Computed values

Compound; Symmetry; System; experiment; Method; V/N [Å³/atom]
Al₄Ni₃Ag; P-4m2, No. 115; uniaxial [001] strain of -0.8%; -; r2SCAN; 13.2
Cu₂ZnGeTe₄; Ama2, No. 40; -; -; MACE-MPA-0 (machine-learned potential); 28.3
SrPbO₂; P-3m1, No. 164; -; -; MACE-MPA-0 (machine-learned potential); 17.9
Cd₃ZnSeTe₃; P3m1, No. 156; -; -; PBEsol; 31.2
β-tin Si; -; -; Si (Fd-3m): volume = 20.02 Å³/atom (diffraction); PBEsol+D3; 14.9
Al₂GaN₂As; I4mm, No. 107; -; -; PET-OMAD-S (machine-learned potential); 12.4
BaSrH₂Br₄; Pm, No. 6; -; -; HSE06; 28.9
FeMnS₃; P2₁/m, No. 11; -; -; PBEsol; 14.3